First-principles data

We ran GAM on RuB (Immm, no. 71) and found that its calculated band gap is 0.00 eV. We ran DFT (PBEsol) on a SmB2C2(101) slab (P4/mbm, no. 127) (film thickness 6.1 Å) and found that its calculated band gap is 0.00 eV. We ran PBEsol+DMFT on SrNiSn3 (I4mm, no. 107) and found that its calculated band gap is 0.00 eV. As measured, SrNiSn3 (I4mm) has a band gap of 0 eV (a metal, no gap). We ran PBEsol+DMFT on TiCu2Ag6 (Immm, no. 71) and found that its calculated band gap is 0.00 eV. When MgBrAt (C2/m, no. 12) is calculated with HSE06+D3, the calculated band gap is 3.53 eV. When MgVO3 (Cmcm, no. 63) is calculated with HSE06 hybrid DFT, the calculated band gap is 3.84 eV. When Ir7Cd (Immm) is calculated with HSE06 hybrid DFT, the calculated band gap is 0.00 eV. When BaMgCu2 (P63/mmc, no. 194) is calculated with r2SCAN meta-GGA, the calculated band gap is 0.00 eV. We ran HSE06 hybrid DFT on a thin film exposing the (001) face of ZrTi3Nb3 (film thickness ~15 Å, plane indexed on the ordered lattice, Ta replacing the outermost Zr atoms) and found that its calculated band gap is 0.00 eV. When an ordered Hg0.75Zn0.25Te(11-20) slab (R3m, no. 160) (film thickness 6.8 Å) is calculated with HSE06 hybrid DFT, the calculated band gap is 1.61 eV. When Pb2Cd2S3Te (Cm, no. 8) is calculated with HSE06 hybrid DFT, the calculated band gap is 1.27 eV. We ran HSE06 hybrid DFT on a thin film exposing the (110) face of SrCd2 (approx. thickness 11 Å, Mg instead of the outermost Cd) and found that its calculated band gap is 0.00 eV. When Pt5Ag4 (I4/mmm) is calculated with SG4, the calculated band gap is 0.00 eV. We ran DFT-LDA on La2Ga2Te2SeS (Pm, no. 6) and found that its calculated band gap is 1.39 eV. We ran HISS on a ZnV2O6(110) slab (Amm2, no. 38) (film thickness 5.6 Å) and found that its calculated band gap is 4.24 eV. Experiment gives bulk ZnV2O6 (C2/m) a band gap of 2.09 eV (powder, diffuse reflectance). When a Mg2NiSi(10-10) slab (P63/mmc, no. 194) (film thickness 3.5 Å) is calculated with HSE12s, the calculated band gap is 0.00 eV.